Measurements on PbFeO(BO3) (Pnma) find a = 6.984, b = 5.974, c = 8.345 Å (diffraction, on the paper's own axes).
Task: estimate the MS2 result for PbFeO(BO3) (Pnma).
Answer: lattice parameter a 6.827 Å, b-axis lattice constant 5.851 Å and cell length c 8.039 Å

Measurements on TmTe (Fm-3m) find a zone-centre LO phonon of 146 cm⁻¹ (IR reflectivity).
Task: estimate the revPBE result for rock-salt thulium monotelluride (Fm3̄m) (4f states included as valence states) (remark: the same as its TO mode, since it is a metal in this method).
Answer: longitudinal optical phonon frequency at the Γ point 111 cm-1

Experiment gives MgAl2O4 (Fd-3m) a formation enthalpy of -2299 kJ/mol (298 K, NIST-JANAF thermochemical tables).
Task: estimate the r²SCAN+D4 result for magnesium aluminate spinel (Fd3̄m).
Answer: heat of formation -3.31 eV/atom

In experiments on RuAs2 (Pnnm), a = 5.41, b = 6.17 Å (on the paper's own axes).
Task: estimate the revTPSS result for marcasite-type RuAs2 (Pnnm).
Answer: lattice parameter a 5.434 Å, b-axis lattice constant 6.187 Å and cell length c 2.958 Å

In experiments on Tc (P63/mmc), the longitudinal speed of sound is 6220 m/s (hcp, polycrystal, 298 K), the transverse speed of sound is 3270 m/s (hcp, polycrystal, 298 K) and the Debye temperature is 422 K (298 K).
Q: What does revPBE give for hexagonal close-packed technetium?
A: The longitudinal wave velocity vl is 6.44 km s⁻¹, the vT is 3.41 km s⁻¹ and the TD is 464 K.

As measured, CaS (Fm-3m) has a static permittivity of 9.3.
Task: estimate the HSEsol result for rock-salt calcium sulfide.
Answer: static dielectric constant κ 10.4

Experiment gives Y (P63/mmc) a bulk modulus of 41.17 GPa (single crystal, ultrasonic pulse-echo elastic constants of Smith and Gjevre).
Task: estimate the revPBE result for hcp Y (P63/mmc).
Answer: B0 39 GPa

Q: What does SCAN give for NaCeP₂Se₆ (P2₁/c)?
A: The spin contribution to the Ce magnetic moment is 1.01 Bohr magnetons.

Experimentally, Tl4Ta2S11 (P-1) has a volume of 25.74 Å³/atom (diffraction).
Q: What does r²SCAN0 give for Tl₄Ta₂S₁₁ (P1̄)?
A: The cell volume per atom is 27.0 A^3/atom.

Task: estimate the revTPSS result for In₂BP₃O₁₂ (P6₃/m).
Answer: heat of formation -2.11 eV/atom

As measured, Ru2Ge3 (P-4c2) has a volume of 14.76 Å³/atom (diffraction).
Q: What does AM05 give for high-temperature Ru₂Ge₃?
A: The cell volume per atom is 15.0 A^3/atom.

As measured, PbF2 (Fm-3m) has a = 5.93 Å (β, fluorite, 298 K).
Task: estimate the r²SCAN+D4 result for β-lead fluoride.
Answer: lattice parameter a 5.946 Å